First-principles data

GeSi5C5Sn in Cm, neutral Si vacancy (site 2 of 5), 36-atom cell, from the pure elements by DFT (PBEsol) => formation energy 3.95 eV
3R-tungsten disulphide in R3m, No. 160, isolated sheet, 5 layers by PBE+D3(BJ) (remark: doubtful) => ionization potential 4.84 eV [expt.: WS2 (R3m): ionisation energy = 5.74 eV (film, 1 layer)]
Sn3Ge3N8 in Pm, No. 6 by DFT (PBEsol) => density 5.661 g/cm³, mean distance to the nearest neighbour 1.894 Å, lattice constant a 8.396 Å, lattice constant b 3.248 Å, lattice constant c 8.426 Å, β of the conventional cell 118.9 °
Cd5ZnSe3Te3 in Cm, No. 8 by AM05 => hole mass (harmonic mean over directions) 0.177 m_e
SrCaSi in Pnma, (001) surface, 4.5 Å film by DFT (PBE) (remark: doubtful: it includes the strain energy of another functional's geometry) => surface energy 0.61 J/m²
MgTiCu2 in P4/mmm, No. 123, tantalum-for-titanium substitution, 25% Ta by DFT (PBE) => density of states within about 0.4 eV of the Fermi level 0.706 states/eV per atom, spin polarisation near the Fermi level 3.95 %, net spin moment of the cell 1.517 μB, largest spin moment on one atom 0.370 μB
Ba2ZrSnO6 in P4/mmm, No. 123, bismuth-for-zirconium substitution, 1 in 4 by DFT (PBEsol) (remark: doubtful) => net spin moment of the cell 0.002 μB, largest spin moment on one atom 0.001 μB
CdZnSe2 in P3m1, (11-20) surface, 4.1 Å film by rev-vdW-DF2 (remark: doubtful: it includes the strain energy of another functional's geometry) => surface energy 0.34 J/m²
molybdenum mononitride in P6_3/mmc, No. 194, manganese-for-molybdenum substitution (site 1 of 2), under -0.8% of biaxial strain in the (0001) plane, 1 in 16 by DFT (PBEsol) => density of states within about 0.4 eV of the Fermi level 0.424 states/eV per atom, spin polarisation near the Fermi level 12.67 %, net spin moment of the cell 2.652 μB, largest spin moment on one atom 2.462 μB
Ge2SiN4 in Pm, O substituting for N (site 1 of 8), 1 in 16 by MACE-MPA-0 (machine-learned potential) => substitution energy -2.08 eV
(11-20)-oriented FeCo2 surface in P-3m1, No. 164, 4.9 Å film by PET-OMat-S (machine-learned potential) => surface energy 2.44 J/m²
RuCoAl4 in R-3m, No. 166, germanium-for-aluminum substitution (4-fold site), 6.25% Ge by DFT (PBE) => lattice constant a 4.037 Å, lattice constant c 20.31 Å, mean distance from the doped site to its 4 nearest neighbours 2.406 Å, change in volume per atom -0.215 %
W2SSe3 in P3m1, No. 156 by DFT (LDA) => calculated widest gap near the Fermi level 0.749 eV, calculated gap between filled and empty levels 0.749 eV
Al2AsPO8 in I-4 by MACE-MPA-0 (machine-learned potential) => elastic constant C44 17.90 GPa, highest zone-centre vibration of the computed cell 1133 cm⁻¹, energy of mixing from AlAsO4 and AlPO4 in the I-4 structure 0.245 meV/atom, Poisson's ratio (Hill average) 0.148, longitudinal speed of sound in a polycrystal 4.687 km/s, transverse speed of sound in a polycrystal 3.013 km/s
SnGeS2Se2 in Pm, No. 6, isolated sheet, 3 layers by PBE0@PBE (remark: doubtful) => electron affinity 4.99 eV
Sn2GeSiO8 in P2/m, No. 10 by rVV10 => mean electron effective mass 0.21 electron masses